DFT results

r2SCAN predicts that SrLa3Cu2N4 (Amm2) has a volume of 17.5 Å³ per atom.
r²SCAN+rVV10 predicts that Ag (P-31m) has a volume of 17.8 Å³ per atom. Experimentally, Ag (Fm-3m) has a volume of 17.06 Å³/atom (diffraction).
r²SCAN+rVV10 gives Pd3Cu2Au4Sn (Cmmm) a volume of 15.6 Å³ per atom.
r²SCAN+rVV10 gives OsSbSe (P21/c) a volume of 19.9 Å³ per atom.
r²SCAN+rVV10 gives ScGeTe (P4/nmm) a volume of 21.9 Å³ per atom.
r²SCAN+rVV10 gives Sr2PtGe (Amm2) a volume of 28.1 Å³ per atom.
r2SCAN gives Al2Mo3O12 (R-3c) a volume of 16.1 Å³ per atom.
r²SCAN+U predicts that ZnFe2(AsO3)2(OH)2 (C2/m) has a volume of 12.7 Å³ per atom.
r2SCAN predicts that Ba16Pt8O23Se (Amm2) has a volume of 18.3 Å³ per atom.
HSE06 gives Ga13SbAs7P7 (R3) a volume of 22.2 Å³ per atom.
HSE06+D3 gives CsCaGaTe3 (Cmcm) a volume of 35.0 Å³ per atom.
r²SCAN+rVV10 gives NaTlIn2Se4 (R-3m) a volume of 25.1 Å³ per atom.
PBEsol gives Hf10Ga3PbSnC6 (P3m1) a volume of 16.1 Å³ per atom.
r²SCAN+rVV10 predicts that YGeCl (P4/nmm) has a volume of 21.1 Å³ per atom.
r²SCAN+rVV10 gives LiGdHg2Cd12S16 (Cm) a volume of 24.6 Å³ per atom.
r²SCAN+U+rVV10 gives BC19N4 (Cm) a volume of 8.8 Å³ per atom.
r2SCAN predicts that Cu2AlBS4 (I-4) has a volume of 16.1 Å³ per atom.
r2SCAN predicts that LiB4 (Cmmm) has a volume of 9.3 Å³ per atom.
r2SCAN predicts that Ni3Ga4Si3 (Im-3m) has a volume of 14.0 Å³ per atom.
r²SCAN+rVV10 predicts that CsY16Ni14Bi14Te4 (Pm) has a volume of 25.3 Å³ per atom.
r2SCAN gives ErNiSi (Pnma) a volume of 16.4 Å³ per atom.
r²SCAN+rVV10 predicts that LaAg3Se3 (R-3) has a volume of 24.6 Å³ per atom.
r²SCAN+rVV10 predicts that NaYTe2 (R-3m) has a volume of 31.3 Å³ per atom.
r2SCAN gives WRu2Os (Pmmn) a volume of 14.2 Å³ per atom.
r2SCAN gives La5Ni3Ga2Si3BrF (R3m) a volume of 22.2 Å³ per atom.
r2SCAN gives Ba2TiPoO6 (Fm-3m) a volume of 14.8 Å³ per atom.
r2SCAN predicts that Sc2ZrGa (P-3m1) has a volume of 21.1 Å³ per atom.
r²SCAN+rVV10 predicts that Al3AsS3 (C2221) has a volume of 22.0 Å³ per atom.
r2SCAN predicts that KIrO2 (R-3m) has a volume of 12.9 Å³ per atom.
HSEsol predicts that Ag16PbMg7Ge8Se32 (P1) has a volume of 25.4 Å³ per atom.
r2SCAN predicts that antifluorite Li2S (Fm-3m) has a volume of 15.4 Å³ per atom. When it is measured, the volume is 15.62 Å³/atom (diffraction).
r²SCAN+rVV10 gives Mg8TcSn7Sb16 (P-4) a volume of 33.8 Å³ per atom.